Calculated properties

1. KScBr₄ (space group Cmmm, No. 65), applied [001]–[100] shear of +4.5%: PBE0 calculated energy gap 4.52 eV
2. CuPt-ordered GaAlAs₂ (space group R3m, No. 160): revPBE+D3(BJ) calculated energy gap 0.75 eV
3. Rb₂PbO₂ (space group P2₁2₁2₁, No. 19): DFT (LDA) calculated energy gap 2.33 eV
4. Na2In2GeS6 (space group Cc), -1.6% uniaxial strain along [001]: DFT-PBEsol calculated energy gap 2.19 eV [measured: unstrained Na2In2GeS6 (Cc): band gap = 3.17 eV (powder, 298 K, UV-vis diffuse reflectance)]
5. FePdSi4 (space group R-3m), -2.25% biaxial strain in the (0001) plane: DFT (r2SCAN) calculated energy gap 0.00 eV
6. GaAlO₃ (space group R32, No. 155), under biaxial strain of +1.5% in the (0001) plane: HSE06@PBE calculated energy gap 5.50 eV [measured: GaAlO3 (alloy, R-3c): band gap = 6.45 eV (film, XPS energy-loss onset)]
7. Ag₅Cu₂Al₅ (space group P3m1, No. 156), fixed Ag₅Cu₂In₅ cell: DFT (LDA) calculated energy gap 0.00 eV
8. MgZn₃S₄ (space group Pm-3m, No. 221): PBE+D3(BJ) calculated energy gap 0.00 eV [measured: Zn0.75Mg0.25S (alloy, P63mc): band gap = 3.95 eV (film, 300 K, optical transmission)]
9. monoclinic Ag₃VO₄, (001) plane strained biaxially by -2.25%, remaining dimensions unchanged: hybrid DFT (HSE06) calculated energy gap 1.99 eV
10. Sr₃CrN₃ (space group P6₃/m, No. 176), pressure: 5 GPa: vdW-DF-cx calculated energy gap 0.00 eV
11. BiSbSe₂I₂ (space group Pmn2₁, No. 31): HSE06@PBE calculated energy gap 1.99 eV
12. Li₃Fe₃NbO₈ (space group R-3m, No. 166): DFT-PBE calculated energy gap 0.00 eV
13. TiCoSi (space group P-62m): DFT-PBEsol calculated energy gap 0.00 eV
14. HfZr₂TiO₈ (space group I-42m, No. 121): DFT-PBE calculated energy gap 3.33 eV
15. MgZn₃O₄ (space group P3m1, No. 156), under biaxial strain of -2% in the (0001) plane: HSE06@PBE calculated energy gap 2.99 eV [measured: MgZn3O4 (alloy, P63mc): band gap = 3.83 eV (film, optical absorption)]
16. ScTaO₄ (space group P-4m2, No. 115), fixed YTaO₄ cell: DFT-PBE calculated energy gap 2.66 eV
17. InGaAl₂Sb₄ (space group Cm, No. 8), uniaxial strain ∥ [001]: -1%: DFT-PBEsol calculated energy gap 0.41 eV
18. AlBP2 (space group P-3m1), at 1 GPa: r2SCAN+D4 calculated energy gap 0.00 eV
19. InGa₄YN₆ (space group Cm, No. 8): HSE06@PBE calculated energy gap 2.36 eV
20. GeSi₂O₆ (space group C2, No. 5), under biaxial strain of -0.8% in the (100) plane: HSE06@PBE calculated energy gap 6.70 eV
21. WMoO₆ (space group P4mm, No. 99): hybrid DFT (HSE06) calculated energy gap 1.20 eV
22. ZrPCl (space group P3m1), +1.2% biaxial strain in the (0001) plane: DFT (LDA) calculated energy gap 1.63 eV
23. rutile GeO₂, pressure: 8 GPa: PBE+D3(BJ) calculated energy gap 1.80 eV [measured: GeO2 (rutile, P42/mnm) at ambient pressure: band gap = 4.6 eV (single crystal, spectroscopic ellipsometry)]
24. β-tridymite SiO2 (space group P63/mmc), +2.4% biaxial strain in the (0001) plane, other dimensions held: PBE0@PBE calculated energy gap 7.72 eV [measured: unstrained SiO2 (amorphous): band gap = 8.9 eV (approximate)]
25. Ge2SiN4 (space group P21/m): DFT-PBEsol calculated energy gap 2.51 eV
26. MgZn₅S₆ (space group P3m1, No. 156): PBE0@PBE calculated energy gap 4.23 eV
27. WN (space group P6₃mc, No. 186): rVV10 calculated energy gap 0.00 eV
28. Nb₃Ta₃Al₂ (space group R32, No. 155), fixed Nb₃Mo₃Al₂ cell: DFT (r2SCAN) calculated energy gap 0.00 eV
29. SiSe2 (space group Ibam): hybrid DFT (HSE06) calculated energy gap 2.38 eV [measured: SiSe2 (phase not stated): band gap = 2.4 eV]
30. hexagonal GaP: WC calculated energy gap 1.17 eV [measured: GaP (P63mc): band gap = 2.19 eV (nanostructure, film, 10 K, photoluminescence excitation)]
31. Li2O (space group Pn-3m): GW (G₀W₀@PBE) calculated energy gap 4.42 eV [measured: Li2O (Fm-3m): band gap = 8.0 eV (single crystal)]
32. HfZrS₄ (space group P-1, No. 2), C2/m configuration, 33% heteroatomic pairs: rev-vdW-DF2 (remark: doubtful: it relaxed to a cell whose proportions differ from the given one's by over 8%) calculated energy gap 0.80 eV